DFT results

* Tc3Ni7 (C2/m): r2SCAN cell volume per atom 11.7 Å³/atom
* bismuth cobaltite (Pnma, #62): r2SCAN+U cell volume per atom 11.8 Å³/atom
* SrGe3S4 (Pm): r2SCAN+rVV10 cell volume per atom 21.9 Å³/atom
* Ag8Hg3Ge4RuTe8S8 (C2, #5): r2SCAN+rVV10 cell volume per atom 26.1 Å³/atom
* Sr4Ti4O11 (Amm2, #38): r2SCAN cell volume per atom 12.6 Å³/atom
* AgPb11Sn4Te16 (I4/mmm, #139): PBEsol cell volume per atom 32.2 Å³/atom
* TlFeO3 (Pnma): r2SCAN+U cell volume per atom 11.4 Å³/atom; vs experiment: volume 11.28 Å³/atom (diffraction)
* SrHfP2 (R-3m, #166): r2SCAN cell volume per atom 22.7 Å³/atom
* HfTi2C3 (Immm, #71): PBEsol cell volume per atom 10.7 Å³/atom
* Nb2Be17 (R-3m, #166): r2SCAN cell volume per atom 8.8 Å³/atom
* Cu6CdGeS8 (F-43m): HSE06 cell volume per atom 18.8 Å³/atom
* YCoNi (Imma): r2SCAN cell volume per atom 15.3 Å³/atom